{"formula": "Al2GaIn2P5", "sg": "I-4m2, tetragonal", "xc": "r2SCANh", "calculated direct gap Eg,dir [eV]": 2.327}
{"formula": "C5H8O3S2", "sg": "P21/c, monoclinic", "case": "under 1 GPa", "xc": "rev-vdW-DF2", "calculated direct gap Eg,dir [eV]": 2.942}
{"formula": "CaCu2GeS2Te2", "sg": "P1, triclinic", "xc": "DFT-LDA", "calculated direct gap Eg,dir [eV]": 0.866}
{"formula": "Cd2PbRb2Se4", "sg": "C2/m, monoclinic", "case": "under 6 GPa", "xc": "M05", "calculated direct gap Eg,dir [eV]": 3.467, "median ħω of optical transitions [eV]": 6.471}
{"formula": "UCu2P2O10", "sg": "C2/m", "case": "+1% biaxial strain in the (010) plane", "xc": "HSE03", "calculated direct gap Eg,dir [eV]": 3.646, "largest on-site spin moment [Bohr magnetons]": 0.785}
{"formula": "Hg4Zn4SeSTe6", "sg": "P1", "xc": "hybrid DFT (HSE06)", "calculated direct gap Eg,dir [eV]": 0.675}
{"formula": "ZnCd2S2Se", "sg": "P3m1, trigonal", "case": "under 4.5 GPa", "xc": "HSE06@PBE", "calculated direct gap Eg,dir [eV]": 1.667}
{"formula": "calcium metagermanate wollastonite", "case": "(001) plane strained biaxially by +1.6%", "xc": "hybrid DFT (HSE06)", "calculated direct gap Eg,dir [eV]": 5.369}
{"formula": "In4Al2P3As3", "sg": "P3m1", "case": "on the lattice of In4Ga2P3As3", "xc": "DFT (r2SCAN)", "calculated direct gap Eg,dir [eV]": 1.030}
{"formula": "C2H6Hg2O6S2", "sg": "C2/c, monoclinic", "case": "under 3 GPa", "xc": "DFT-LDA", "calculated direct gap Eg,dir [eV]": 3.197}
{"formula": "chalcopyrite lithium indium telluride", "sg": "I-42d, tetragonal", "xc": "HSE06@PBE", "calculated direct gap Eg,dir [eV]": 2.211, "lab value": "band gap = 1.46 eV (chalcopyrite)"}
{"formula": "YScO3", "sg": "Pnma", "case": "+1.5% uniaxial strain along [100], other dimensions held", "xc": "DD-PBE0", "calculated direct gap Eg,dir [eV]": 6.559, "median ħω of optical transitions [eV]": 10.46}
{"formula": "beta-gallium selenide", "xc": "r2SCAN+D3(BJ)", "calculated direct gap Eg,dir [eV]": 1.443, "lab value": "smallest direct gap = 1.97 eV (powder, diffuse reflectance)"}
{"formula": "rock-salt KBr", "sg": "Fm-3m", "xc": "evGW0@r2SCAN", "calculated direct gap Eg,dir [eV]": 7.743, "lab value": "band gap = 7.5 eV (rock-salt, approximate)"}
{"formula": "C8H6Te2", "sg": "P21/c", "xc": "PBE0-1/3", "calculated direct gap Eg,dir [eV]": 4.058}
{"formula": "La2Zr2O7", "sg": "Fd-3m", "case": "+2.4% biaxial strain in the (111) plane, other dimensions held", "xc": "hybrid DFT (HSE06)", "calculated direct gap Eg,dir [eV]": 5.627, "elastic strain energy [meV atom⁻¹]": 19.47, "⟨σ∥⟩ (tension positive) [GPa]": 8.601}
{"formula": "C12H16Cl4N2O6Pt", "sg": "P-1, triclinic", "case": "under 2 GPa", "xc": "HSE06+D3(BJ)", "calculated direct gap Eg,dir [eV]": 2.720}
{"formula": "ThNaKCl6", "sg": "Cm, monoclinic", "case": "lattice fixed to that of KNaPuCl6", "xc": "hybrid DFT (HSE06)", "calculated direct gap Eg,dir [eV]": 6.607}
{"formula": "alpha-cristobalite-like carbon dioxide", "xc": "hybrid DFT (HSE06)", "calculated direct gap Eg,dir [eV]": 9.001}
{"formula": "In2Zn3Se6", "sg": "R3, rhombohedral", "case": "uniaxially strained by +0.75% along [11-20]", "xc": "DFT (PBEsol)", "calculated direct gap Eg,dir [eV]": 0.825}
{"formula": "NbSr4Sb3O14", "sg": "Cm, monoclinic", "xc": "hybrid DFT (HSE06)", "calculated direct gap Eg,dir [eV]": 2.326}
{"formula": "C4O2S4", "sg": "P21/c", "case": "at 1.5 GPa", "xc": "DFT-LDA", "calculated direct gap Eg,dir [eV]": 2.376}
{"formula": "Pb2BiScBa2O9", "sg": "Cmmm, orthorhombic", "xc": "hybrid DFT (HSE06)", "calculated direct gap Eg,dir [eV]": 2.132, "median ħω of optical transitions [eV]": 6.636}
{"formula": "C14H10", "sg": "P21, monoclinic", "case": "under 2 GPa", "xc": "N12-SX", "calculated direct gap Eg,dir [eV]": 3.441}
{"formula": "HgCsN3O6", "sg": "R3, rhombohedral", "case": "under biaxial strain of -4.5% in the (0001) plane, other dimensions fixed", "xc": "hybrid DFT (HSE06)", "calculated direct gap Eg,dir [eV]": 3.874, "elastic strain energy [meV atom⁻¹]": 17.30, "⟨σ∥⟩ (tension positive) [GPa]": -3.849}
{"formula": "Ni2Y2O7", "sg": "Fd-3m, cubic", "xc": "hybrid DFT (HSE06)", "calculated direct gap Eg,dir [eV]": 1.876, "Voigt–Reuss–Hill shear modulus [GPa]": 125.9, "Young's modulus E in the Hill approximation [GPa]": 315.8, "c11 [GPa]": 362.7, "c12 [GPa]": 139.4, "c44 [GPa]": 136.5}
{"formula": "NbNaS3", "sg": "Amm2, orthorhombic", "xc": "hybrid DFT (HSE06)", "calculated direct gap Eg,dir [eV]": 1.470}
{"formula": "Ga8Te5Se3", "sg": "Pm", "case": "Pm order with 36% unlike pairs", "xc": "r2SCAN+D3(BJ)", "calculated direct gap Eg,dir [eV]": 0.756}
{"formula": "C2H6N4Se2", "sg": "P21/c", "xc": "HLE17", "calculated direct gap Eg,dir [eV]": 1.425}
{"formula": "Ga2SSe2", "sg": "C2/m", "xc": "AM05", "calculated direct gap Eg,dir [eV]": 0.565}
{"formula": "post-aragonite calcium carbonate", "sg": "Pmmn, orthorhombic", "case": "under 6 GPa", "xc": "DD-RSH-CAM", "calculated direct gap Eg,dir [eV]": 8.797}
{"formula": "BaAl2HfO6", "sg": "R-3", "xc": "hybrid DFT (HSE06)", "calculated direct gap Eg,dir [eV]": 5.632, "median ħω of optical transitions [eV]": 12.46}